Calculated properties

ordered Ga0.2Al0.8P (Imm2) by DFT (LDA) (remark: doubtful) → me* 0.32 m_0
orthorhombic tridymite (SiO2) (C2221), -2.4% biaxial strain in the (100) plane by DFT (PBEsol) → average volume per atom 14.5 Å³ per atom; vs measured: unstrained SiO2 (C2221): volume = 15.08 Å³/atom (diffraction)